DFT results

Within GGA-PBEsol, the (10-10) face of 4H-carborundum in P6_3mc, hexagonal (d_slab = 5.3 Å, hydrogen termination) is found to have a calculated band gap of 3.03 eV. Experimentally, bulk SiC (4H, P63mc) has a band gap of 3.23 eV (300 K).

trigonal Ge2SeTe in P3m1, trigonal was studied in WC, where its calculated widest gap near the Fermi level equals 0.317 eV and its calculated gap between filled and empty levels equals 0.317 eV.

The (010) face of monoclinic HfTi2NbN4 (hafnium titanium niobium nitride) in C2/m, monoclinic (d_slab = 7.6 Å) was studied in r2SCAN+SOC, where its work function equals 3.14 eV.

Within DFT-LDA, rhombohedral LaAsI6 in R3, rhombohedral (remark: doubtful: it includes the strain energy of another functional's geometry) is found to have an energy of mixing from LaI3 and AsI3 in the R-3 structure of 18.11 meV/atom.

Within MACE-MPA-0 (machine-learned potential), tetragonal intermetallic CoAgCu in I4mm, tetragonal is found to have a shear modulus (Hill average) of 47.68 GPa, a Young's modulus (Hill average) of 126.3 GPa, an elastic constant C11 of 209.7 GPa, an elastic constant C12 of 60.49 GPa, an elastic constant C13 of 101.4 GPa and an elastic constant C33 of 139.7 GPa.

Within GGA-PBEsol, the (010) face of orthorhombic titanium monosilicide in Cmmm, orthorhombic (d_slab = 8.3 Å) is found to have a mean distance to the nearest neighbour of 2.623 Å, a distance between the film's outermost nuclei of 6.139 Å and a shortest distance between two atoms of 2.622 Å.

Within revPBE, Mn2CoNiP2 in P21/m (remark: doubtful: it includes the strain energy of another functional's geometry) is found to have a formation energy of -0.55 eV per atom.

Within GGA-PBEsol, the point defect Al_Sn in a sheet of NbSnS4 (niobium tin sulfide) (x_Al = 25%) (remark: doubtful) is found to have a density of states within about 0.4 eV of the Fermi level of 0.289 states/eV per atom.

The point defect Zr_Y in gamma-YPS (x_Zr = 25%) was studied in HSE06@PBE, where its calculated widest gap near the Fermi level equals 5.335 eV, its calculated gap between filled and empty levels equals 1.258 eV, its net spin moment of the cell equals 1 μB and its largest spin moment on one atom equals 0.582 μB.

Within GGA-PBE, hexagonal CsRbNi2Cl6 (cesium rubidium nickel chloride) in P-6m2, hexagonal is found to have a largest spin moment on one atom of 1.483 μB.

The (010) face of monoclinic AlBN2 in Cm, monoclinic (d_slab = 6.7 Å) was studied in r2SCAN meta-GGA, where its ionization energy equals 5.17 eV.

The point defect As_Se in trigonal vanadium(IV) selenide in P-3m1, trigonal (substitution level 1/18) was studied in PET-OMat-S (machine-learned potential) (remark: doubtful: it includes the strain energy of another functional's geometry), where its substitution energy equals 1.12 eV.

Within r2SCAN meta-GGA, the point defect V_As⁰ in orthorhombic In2PAs in Pmm2, orthorhombic (32-atom supercell under +1% (100) biaxial strain ({110} of the parent cubic lattice)) is found to have a calculated widest gap near the Fermi level of 0.352 eV and a calculated gap between filled and empty levels of 0.000 eV.

The (10-10) face of delafossite silver indium oxide (d_slab = 3.9 Å) was studied in PW91 (remark: doubtful: it includes the strain energy of another functional's geometry), where its surface energy equals 1.26 J/m².

Within GGA-PBEsol, the (11-20) face of rhombohedral lithium bismuthate in R-3c, rhombohedral (d_slab = 5.4 Å) is found to have a mean distance to the nearest neighbour of 1.997 Å, a distance between the film's outermost nuclei of 4.609 Å and a shortest distance between two atoms of 1.925 Å.

Within r2SCAN+rVV10, triclinic YTaBr2Cl6 in P1, triclinic (remark: doubtful: it includes the strain energy of another functional's geometry) is found to have an energy of mixing from YTaCl8 and YTaBr8 in the P2 structure of 0.978 meV/atom.

Within r2SCAN meta-GGA, the point defect N_O (site 1 of 4) in monoclinic hafnium titanate in P2_1/m, monoclinic (substitution level 1/16) is found to have a lattice constant a of 6.167 Å, a lattice constant b of 3.849 Å, a lattice constant c of 9.373 Å, a mean distance from the doped site to its 3 nearest neighbours of 2.138 Å and a change in volume per atom of 0.128 %.

The (001) face of monoclinic Ni2GeSi in P2_1/m, monoclinic (d_slab = 11.3 Å) was studied in GGA-PBEsol, where its density of states within about 0.2 eV of the Fermi level equals 0.425 states/eV per atom.

Within GGA-PBEsol, the (11-20) surface of MoOs in P-6m2 (5.5 Å film) is found to have a calculated band gap of 0.00 eV. In experiments on bulk MoOs (phase not stated), the band gap is 0 eV (a metal, no gap).

Within GGA-PBEsol, the (100) surface of rutile TiO2 in P42/mnm (11.5 Å film) is found to have an ionization energy of 7.65 eV. In the lab, TiO2 (P42/mnm) shows an ionisation energy of 7.36 eV (single crystal, (001) face, photoelectron spectroscopy).

Within GGA-PBE, CsH2PO4 in P21/m is found to have a formation energy of -1.83 eV per atom. Measurements on it find a formation enthalpy of -374 kcal/mol (298 K).

Within GGA-PBEsol, the (11-20) face of rhombohedral AuInSe2 (gold indium selenide) in R3m, rhombohedral (d_slab = 4.3 Å) is found to have an electron affinity of 3.84 eV.

tetragonal Pb3GeSe4 in I4/mmm, tetragonal was studied in DFT-LDA, where its elastic constant C44 equals 22.09 GPa, its highest zone-centre vibration of the computed cell equals 151.7 cm⁻¹, its Poisson's ratio (Hill average) equals 0.252, its longitudinal speed of sound in a polycrystal equals 3.675 km/s, its transverse speed of sound in a polycrystal equals 2.115 km/s and its elastic Debye temperature equals 237.1 K.

TiTaRu2 in P4/mmm was studied in GGA-PBEsol (remark: without LO-TO splitting), where its highest zone-center phonon equals 278 cm⁻¹.

A (110) film of InTe (about 11 Å thick, with Pb for the outermost In) was studied in GGA-PBE, where its mean distance to the nearest neighbour equals 3.076 Å, its height between the outermost atoms equals 8.960 Å and its distance from a replaced site to the nearest atom of the rest of the film equals 3.110 Å.

Within PET-MAD-S 1.6+D3(BJ) (machine-learned potential), monoclinic I3ClF12 in Cm, monoclinic is found to have a volume of 16.3 Å³ per atom.

Within GGA-PBE, tetragonal Zn2STe in P-4m2, tetragonal is found to have a lattice constant a of 4.114 Å and a lattice constant c of 5.783 Å.

The (010) face of monoclinic intermetallic Ag2InSn in P2_1/m, monoclinic (d_slab = 7.4 Å) was studied in r2SCAN meta-GGA, where its density of states within about 0.2 eV of the Fermi level equals 0.386 states/eV per atom.

The (11-20) face of rhombohedral La2CCl in R-3m, rhombohedral (d_slab = 7.6 Å) was studied in GGA-PBE, where its density of states within about 0.2 eV of the Fermi level equals 0.710 states/eV per atom.

The point defect Ta_W (site 1 of 2) in tetragonal intermetallic TiW4Ru5 in P4/mmm, tetragonal (x_Ta = 12.5%) was studied in MS2, where its density of states within about 0.4 eV of the Fermi level equals 0.847 states/eV per atom.

tetragonal HfWTe8 (hafnium tungsten telluride) in P422, tetragonal was studied in GGA-PBEsol (remark: doubtful: it includes the strain energy of another functional's geometry), where its formation energy equals -0.25 eV per atom.

A sheet of Sc2Te3 in R-3m (1 layer) was studied in PBE+D3(BJ), where its cleavage energy equals 0.44 J/m².